First-principles data

According to r²SCAN, Ag at the Cd position (AgCd) (next to 3 Se and 1 Te) in rhombohedral ordered CdS0.25Se0.25Te0.5 in R3m (1 in 16) has a substitutional energy of 1.68 eV.

At the HSE06@PBE level, an atomically thin sheet of tetragonal germanium disulphide (GeS2) in P42/nmc (1 layer) shows an ionization energy of 6.32 eV.

At the SCAN level, the (001) surface of rock-salt MgSe in Fm-3m (8.2 Å film) (remark: doubtful: it includes the strain energy of another functional's geometry) shows a surface energy per unit area of 0.43 J m⁻².

According to LDA, the (110) surface of TaNbC2 in P4/mmm (8.9 Å film) (remark: doubtful: it includes the strain energy of another functional's geometry) has a surface energy per unit area of 1.93 J m⁻².

According to PBE, the (11-20) surface plane of trigonal PtNiAl3 in P3m1 (8.3 Å film) has a surface energy per unit area of 1.49 J m⁻².

At the HSE06 level, rhombohedral ordered CdSe0.2Te0.8 in R3m shows a computed direct band gap of 1.151 eV. Measurements on CdSe0.2Te0.8 (alloy, F-43m) find a band gap of 1.43 eV (photoluminescence).

At the PET-MAD-S 1.6 (machine-learned potential) level, orthorhombic TaWGe2Si2 in Amm2 shows a GH of 138.9 GPa, a Hill Young's modulus EH of 324.8 GPa, a Poisson's ratio (Hill) of 0.170, a polycrystalline longitudinal elastic wave velocity vl of 5.718 km s⁻¹, a vt (polycrystal) of 3.607 km s⁻¹ and a Debye temperature from elastic constants of 482.7 K.

At the r²SCAN level, tetragonal elemental iron (Fe) in I4/mmm shows a density of states within about 0.4 eV of the Fermi energy of 1.068 states/eV per atom and a largest single-site spin moment (m_max) of 2.415 μ_B. Experimentally, Fe (γ, Fm-3m) has an ordered moment of 0.7 μB (for Fe, neutron diffraction).

According to SevenNet-0 (machine-learned potential), cubic Hf4C3N in Pm-3m has a Debye temperature from elastic constants of 478.9 K.

At the PBE+D3 level, the (010) surface of GaAlN2 in Cm (7.9 Å film) shows a computed direct band gap of 2.147 eV.

According to PET-OMat-S (machine-learned potential), tetragonal ZrV2H4 in I41/a has an enthalpy of formation of -0.34 eV/atom.

At the LDA level, the (110) surface plane of orthorhombic ordered W0.5Mo0.5 in Cmme (6.4 Å film) shows a vacuum work function of 4.66 eV.

According to PBEsol, akimotoite (magnesium metasilicate) has an enthalpy of formation of -2.87 eV/atom. In the lab, it shows a formation enthalpy of -1486.6 kJ/mol (ilmenite, 298.15 K).

According to PBEsol, rhombohedral HfTaV4 in R-3m (remark: doubtful) has a density of states within about 0.4 eV of the Fermi energy of 1.454 states/eV per atom.

At the HSE06@PBE level, monoclinic In2GaSe2S in Cm shows a computed direct band gap of 1.056 eV.

At the PET-MAD-S 1.6 (machine-learned potential) level, hexagonal HfRhGe in P-62m shows an average volume per atom of 16.3 A^3/atom.

According to PBEsol, the (110) surface plane of cubic TiRuAgAl in F-43m (4.4 Å film) (remark: doubtful: it includes the strain energy of another functional's geometry) has a surface energy per unit area of 1.67 J m⁻².

According to TPSS, monoclinic ordered CdS0.2Te0.8 in Cm has an average electron effective mass of 0.09 m0.

According to PBE, Mn2NiAuSb2 in R3m (remark: doubtful: it includes the strain energy of another functional's geometry) has an enthalpy of formation of 0.01 eV/atom.

According to r2SCAN+D4, the (100) surface plane of tetragonal calcium pernitride (CaN2) in I4/mmm (8.9 Å film) (remark: doubtful: it includes the strain energy of another functional's geometry) has a surface energy per unit area of 0.84 J m⁻².

At the PBE level, the (11-20) surface plane of rhombohedral Y2Ni2SiTe in R3m (8.6 Å film) shows an EA of 2.62 eV.

According to PBE, the (100) surface plane of orthorhombic ordered Mg0.5Zn0.5 in Pmmn (9.3 Å film) has an avg. NN distance rNN of 2.768 angstrom, a vertical distance between the film's topmost and bottommost nuclei of 7.842 angstrom and a minimum atomic pair distance r_min of 2.688 angstrom.

At the HSE06@PBE level, the (110) surface plane of thortveitite-type indium digermanate (5.3 Å film) shows a computed direct band gap of 3.335 eV. As measured, bulk In2Ge2O7 (C2/m) has a band gap of 4.43 eV.

According to PBE, a (10-10) film of ZnO (about 11 Å thick, with Ni for the outermost Zn) has a vacuum work function of 5.37 eV.

According to PET-MAD-S 1.6 (machine-learned potential), the (11-20) surface plane of trigonal ordered Ga0.5Al0.5P0.5Sb0.5 in P3m1 (8.2 Å film) has a surface energy per unit area of 0.47 J m⁻².

At the MS2 level, hexagonal Cu2SnBi in P-6m2 shows a computed energy gap of 0.00 eV.

At the PBEsol level, the (100) surface of Fe2Co5 in C2/m (4.1 Å film) shows a vacuum work function of 4.59 eV.

According to PBE, Pb at the Cu position (PbCu) in hexagonal CuAl in P-6m2 (1 in 18) has a density of states within about 0.4 eV of the Fermi energy of 0.336 states/eV per atom.

At the AM05 level, B1 scandium(III) nitride shows a density of states within about 0.2 eV of the Fermi energy of 0.031 states/eV per atom.

At the PBE level, a neutral vacant Mn site (VMn) in ilmenite-type manganese metastannate in R-3 (40-atom cell) shows a net spin magnetic moment per cell of 3 μ_B and a largest single-site spin moment (m_max) of 4.024 μ_B.

At the MACE-MPA-0 (machine-learned potential) level, NiFe in P-6m2 shows an average volume per atom of 11.4 A^3/atom. Experimentally, NiFe (P4/mmm) has a volume of 11.49 Å³/atom (diffraction).

According to AM05, the (10-10) surface plane of rhombohedral CoNi in R-3m (3.5 Å film) has a density of states within about 0.2 eV of the Fermi energy of 1.457 states/eV per atom, a spin polarisation of the electronic states near the Fermi level of -77.64 % and a largest single-site spin moment (m_max) of 1.866 μ_B.